Crystal & Space group & Case & Theory & Result & experiment \\
\hline
orthorhombic Sr$_{2}$LuInTe$_{4}$ & Imma, #74 & C2/m order with 62% unlike pairs & DFT-r2SCAN & mass per unit volume 5.863 g/cc; mean nearest-neighbour (NN) spacing 3.168 Å; a-axis lattice constant 9.153 Å; lattice constant b 12.99 Å; lattice constant c 9.295 Å & - \\
V3W2 & R-3m & - & DFT-r2SCAN & mass per unit volume 12.07 g/cc; mean nearest-neighbour (NN) spacing 2.634 Å; a-axis lattice constant 4.301 Å; lattice constant c 13.41 Å; mean bond length between the W site and its 8 nearest neighbours 2.646 Å & - \\
cubic MgIrNiIn & F$\bar{4}$3m, #216 & - & DFT-r2SCAN & mass per unit volume 10.64 g/cc; mean nearest-neighbour (NN) spacing 2.704 Å; a-axis lattice constant 6.245 Å; mean bond length between the Ir site and its 8 nearest neighbours 2.704 Å & - \\
rhombohedral Sr$_{2}$SbI & R$\bar{3}$m, #166 & - & DFT-HSE06 & mass per unit volume 4.357 g/cc; mean nearest-neighbour (NN) spacing 3.349 Å; a-axis lattice constant 4.861 Å; lattice constant c 23.68 Å; mean bond length between the Sb site and its 6 nearest neighbours 3.256 Å & - \\
Mg5Hg2Se7 & R3m & - & DFT-HSE06 & mass per unit volume 4.692 g/cc; mean nearest-neighbour (NN) spacing 2.589 Å; a-axis lattice constant 4.261 Å; lattice constant c 72.64 Å; mean bond length between the Mg site and its 4 nearest neighbours 2.585 Å & - \\
tetragonal Sr$_{2}$ScTaO$_{6}$ & P4/mmm, #123 & - & DFT-PBEsol & mass per unit volume 6.248 g/cc; mean nearest-neighbour (NN) spacing 2.129 Å; a-axis lattice constant 4.029 Å; lattice constant c 8.141 Å; mean bond length between the Sr site and its 12 nearest neighbours 2.869 Å & - \\
HfNi6As & P4/mmm & - & DFT-r2SCAN & mass per unit volume 10.60 g/cc; mean nearest-neighbour (NN) spacing 2.517 Å; a-axis lattice constant 3.632 Å; lattice constant c 7.192 Å; mean bond length between the Hf site and its 12 nearest neighbours 2.599 Å & - \\
monoclinic Ba$_{2}$CaNbSe$_{6}$ & C2/m, #12 & - & DFT-r2SCAN & mass per unit volume 5.010 g/cc; mean nearest-neighbour (NN) spacing 2.738 Å; a-axis lattice constant 12.97 Å; lattice constant b 6.892 Å; lattice constant c 8.012 Å; β angle of the conventional unit cell 125.3 ° & - \\
rhombohedral silicon arsenide & R3m, #160 & - & r2SCAN+D3(BJ) & mass per unit volume 3.778 g/cc; mean nearest-neighbour (NN) spacing 2.358 Å; a-axis lattice constant 3.656 Å; lattice constant c 23.46 Å; mean bond length between the As site and its 3 nearest neighbours 2.371 Å & SiAs (C2/m): density 3.76 g/cm³ \\
monoclinic calcium acetylide-II & - & - & DFT-PBEsol & mass per unit volume 2.274 g/cc; mean nearest-neighbour (NN) spacing 1.687 Å; a-axis lattice constant 6.530 Å; lattice constant b 4.086 Å; lattice constant c 7.300 Å; β angle of the conventional unit cell 106.0 ° & density 2.17 g/cm³ (II, X-ray density), a = 6.6, b = 4.19, c = 7.31 Å (83 K, on the paper's own axes) \\
orthorhombic MnPtBi$_{2}$O$_{8}$ & Cmmm, #65 & - & DFT-PBEsol & mass per unit volume 8.805 g/cc; mean nearest-neighbour (NN) spacing 1.976 Å; a-axis lattice constant 6.766 Å; lattice constant b 6.824 Å; lattice constant c 6.502 Å; mean bond length between the Mn site and its 6 nearest neighbours 1.928 Å & - \\
CdSc2CSn & P4/mmm & - & DFT-PBEsol & mass per unit volume 6.072 g/cc; mean nearest-neighbour (NN) spacing 2.430 Å; a-axis lattice constant 4.522 Å; lattice constant c 4.454 Å & - \\
rhombohedral Zr$_{4}$NbCN$_{4}$ & R3m, #160 & - & DFT-r2SCAN & mass per unit volume 7.288 g/cc; mean nearest-neighbour (NN) spacing 2.274 Å; a-axis lattice constant 3.240 Å; lattice constant c 39.53 Å; mean bond length between the Zr site and its 6 nearest neighbours 2.300 Å & - \\
MgIn2Se4 & Fd-3m & - & HSE06+D3 & mass per unit volume 5.306 g/cc; mean nearest-neighbour (NN) spacing 2.622 Å; a-axis lattice constant 11.26 Å; shortest In nearest-neighbor distance 2.736 Å & - \\
PbHg2ZnSe4 & R3m & - & DFT-HSE06 & mass per unit volume 6.840 g/cc; mean nearest-neighbour (NN) spacing 2.642 Å; a-axis lattice constant 4.293 Å; lattice constant c 45.16 Å; mean radius of the first coordination shell around the selenium site 2.674 Å & - \\
cubic BaGeSi & P2$_{1}$3, #198 & - & DFT-r2SCAN & mass per unit volume 4.949 g/cc; mean nearest-neighbour (NN) spacing 2.800 Å; a-axis lattice constant 6.836 Å; mean bond length between the Ge site and its 3 nearest neighbours 2.500 Å & - \\